First-principles data

1. cubic perovskite LaAlO$_3$, +2% biaxial strain in the (111) plane, other dimensions held: GGA-PBEsol ΔE vs. the undeformed cell 13.26 meV atom⁻¹, mean in-plane stress σ$_∥$ (positive = tensile) 9.427 GPa
2. ordered Hf$_{0.5}$Zr$_{0.5}$ (No. 187), -1% biaxial strain in the (0001) plane: r²SCAN density of electronic states g(E) within roughly 0.2 eV on either side of the Fermi level 0.757 states/eV per atom, average v$_F$ 3.640 10⁵ m/s, ΔE vs. the undeformed cell 2.993 meV atom⁻¹, mean in-plane stress σ$_∥$ (positive = tensile) -2.018 GPa
3. ordered In$_{0.375}$Ga$_{0.375}$Al$_{0.25}$N (No. 156): PET-OMat-S (machine-learned potential) formation energy from the elements -0.46 eV atom⁻¹
4. half-Heusler LuNiSb, +1.2% biaxial strain in the (111) plane: PBE0 calculated lowest direct bandgap 1.960 eV
5. HfTiS4 (Pc): LDA calculated lowest direct bandgap 0.508 eV
6. CrFeCN (No. 156), -1.6% biaxial strain in the (0001) plane: MACE-MPA-0 (machine-learned potential) (remark: doubtful) cell volume per atom 9.0 A^3/atom
7. Sr$_2$BiTaO$_6$ (No. 25), at 8 GPa: vdW-DF2 (remark: doubtful: it relaxed to a cell whose proportions differ from the given one's by over 8%) cell volume per atom 16.4 A^3/atom
8. ordered WNbSe$_{3.5}$Te$_{0.5}$ (No. 6), -3% biaxial strain in the (001) plane: r²SCAN+D3(BJ) (remark: doubtful: the cell's symmetry or starting geometry may have kept it from a lower structure) minimum first-shell coordination distance d$_{min}$ of W 2.516 Å, d$_{max}$ from W to its first coordination shell 2.713 Å
9. Y$_3$Si$_2$I (No. 164): GGA-PBEsol lattice parameter along the a axis 4.136 Å, length of lattice vector c 10.61 Å, theoretical density 4.752 g cm⁻³, avg. NN distance r$_{NN}$ 2.878 Å
10. Ge$_3$C (No. 115): GFN1-xTB (tight binding) cell volume per atom 18.3 A^3/atom
11. ordered Sr$_{0.5}$Ca$_{0.5}$SnO$_3$ (No. 225), at 5 GPa: PET-MAD-S 1.6 (machine-learned potential) cell volume per atom 12.8 A^3/atom
12. HfGeO4 (I-4m2), on the lattice of HfTiO4: GGA-PBE B$_0$ 151 GPa [measured: unstrained HfGeO4 (I41/a): bulk modulus = 242 GPa]
13. ordered Sn$_{0.25}$Si$_{0.25}$Ge$_{0.5}$ (No. 160): MACE-MPA-0 (machine-learned potential) cell volume per atom 25.3 A^3/atom
14. MgFeCr4O8 (Imm2), +1.5% uniaxial strain along [100]: GGA-PBEsol (remark: doubtful) density of electronic states g(E) within roughly 0.4 eV on either side of the Fermi level 0.240 states/eV per atom, spin polarisation of the electronic states near the Fermi level -97.18 %
15. ferroelectric LiNbO3 (R3c), +1.6% uniaxial strain along [11-20]: SevenNet-0 (machine-learned potential) cell volume per atom 11.2 A^3/atom [measured: unstrained LiNbO3 (R3c): volume = 10.61 Å³/atom (293 K, diffraction)]
16. Ta$_3$Nb$_4$WC$_4$ (No. 156): GGA-PBEsol density of electronic states g(E) within roughly 0.4 eV on either side of the Fermi level 0.394 states/eV per atom
17. Ho$_3$Mn$_{11}$C$_4$ (No. 65): GGA-PBE formation energy from the elements -0.07 eV atom⁻¹
18. ordered SrZr$_{0.5}$Ti$_{0.5}$O$_3$ (No. 99): optB86b-vdW (remark: doubtful: it includes the strain energy of another functional's geometry) energy relative to the P4/mmm phase -2.03 meV atom⁻¹
19. ilmenite-type MgGeO$_3$: MACE-MPA-0 (machine-learned potential) formation energy from the elements -2.29 eV atom⁻¹ [measured: MgGeO3 (phase not stated): formation enthalpy = -1208.3 kJ/mol, or -2.5046 eV/atom (298 K)]
20. GaBiO$_2$Te (No. 107): MACE-MPA-0 (machine-learned potential) cell volume per atom 19.4 A^3/atom
21. InF$_3$ (No. 221), -3.6% biaxial strain in the (001) plane, other dimensions held: r²SCAN ΔE vs. the undeformed cell 46.28 meV atom⁻¹, mean in-plane stress σ$_∥$ (positive = tensile) -12.06 GPa
22. TiSnF$_8$, nanosheet, +1% biaxial strain in its plane: HSEsol E$_{vac}$ − E$_{VBM}$ 12.49 eV
23. ZrSe$_2$, nanosheet: PBE0@PBE calculated lowest direct bandgap 2.790 eV
24. Nb$_4$Zn$_3$Al$_6$Si$_3$ (No. 25): MACE-MPA-0 (machine-learned potential) cell volume per atom 15.0 A^3/atom
25. GeBiGaTe$_4$ (No. 160), -1% biaxial strain in the (0001) plane: rev-vdW-DF2 cell volume per atom 29.4 A^3/atom
26. ordered Sb$_2$S$_{1.5}$Te$_{1.5}$ (No. 160): PBE+D3(BJ) theoretical density 5.894 g cm⁻³, avg. NN distance r$_{NN}$ 2.873 Å, lattice parameter along the a axis 4.074 Å, length of lattice vector c 56.79 Å, mean bond length between the Sb site and its 6 nearest neighbours 2.893 Å
27. SeMoO$_6$ (No. 38): rev-vdW-DF2 density of electronic states g(E) within roughly 0.2 eV on either side of the Fermi level 0.252 states/eV per atom
28. GeAs2S2Te2 (Imm2): PET-OMat-S (machine-learned potential) formation energy from the elements 0.04 eV atom⁻¹
29. ordered In$_{0.2}$Ga$_{0.8}$As$_{0.4}$Sb$_{0.6}$ (No. 119), +0.8% biaxial strain in the (001) plane: GGA-PBEsol lattice parameter along the a axis 4.299 Å, length of lattice vector c 29.76 Å, theoretical density 5.486 g cm⁻³, avg. NN distance r$_{NN}$ 2.582 Å, minimum first-shell coordination distance d$_{min}$ of Ga 2.526 Å, d$_{max}$ from Ga to its first coordination shell 2.636 Å
30. FeCo$_2$Ni$_3$ (No. 12): PET-OMat-S (machine-learned potential) formation energy from the elements -0.03 eV atom⁻¹
31. Al3NP2 (C222), +2% uniaxial strain along [100]: GGA-PBEsol lattice parameter along the a axis 5.195 Å, length of lattice vector b 15.06 Å, length of lattice vector c 5.076 Å, theoretical density 2.624 g cm⁻³, avg. NN distance r$_{NN}$ 2.099 Å, minimum first-shell coordination distance d$_{min}$ of P 2.302 Å
32. ordered CuGa$_{0.5}$Al$_{0.5}$O$_2$ (No. 164), -1% biaxial strain in the (0001) plane: MACE-MPA-0+D3(BJ) (machine-learned potential) ΔE vs. the undeformed cell 2.013 meV atom⁻¹, mean in-plane stress σ$_∥$ (positive = tensile) -3.123 GPa